Computed values

crystal & symmetry & case & experiment & method & E_f [eV/atom] \\
\hline
B2 PdAl & - & - & PdAl (phase not stated): formation enthalpy = -0.95 eV/atom & vdW-DF-cx & -0.88 \\
α-manganese(II) molybdate & - & - & formation enthalpy = -284.8 kcal/mol, or -2.058 eV/atom (298 K, solution calorimetry) & PET-OMATPES (a learned potential that was trained on r2SCAN), at its own relaxed structure and not DFT's & -2.15 \\
alpha-trilithium nitride & - & r²SCAN-relaxed geometry & formation enthalpy = -165 kJ/mol (298 K) & RPA & -0.45 \\
alpha-MoSi2 & I4/mmm & - & formation enthalpy = -0.4543 eV/atom (tetragonal) & revTPSS & -0.66 \\
manganese germanium phosphide (MnGeP₂) & No. 122 & - & - & r2SCANh & -0.31 \\
YB6 & Pm-3m & - & - & PBEsol & -0.40 \\
CsCuS₆ & No. 2 & - & - & HSE06+D3 & -0.41 \\
monoclinic ZrO2 & P21/c & - & formation enthalpy = -1100 kJ/mol, or -3.8 eV/atom (monoclinic, 298 K) & optB86b-vdW & -3.65 \\
joegoldsteinite (manganese thiochromite) & - & - & - & PBE0 & -1.15 \\
argyrodite-type Ag₇AsS₆ & - & - & formation enthalpy = -201 kJ/mol (by electromotive force measurements) & PBE+D3 & -0.07 \\
titanium(III) oxide chloride (TiOCl) & No. 59 & - & formation enthalpy = -184.2 kcal/mol (298 K) & PBE & -2.33 \\
Na₂In₂GeSe₆ & No. 9 & - & - & revTPSS & -0.72 \\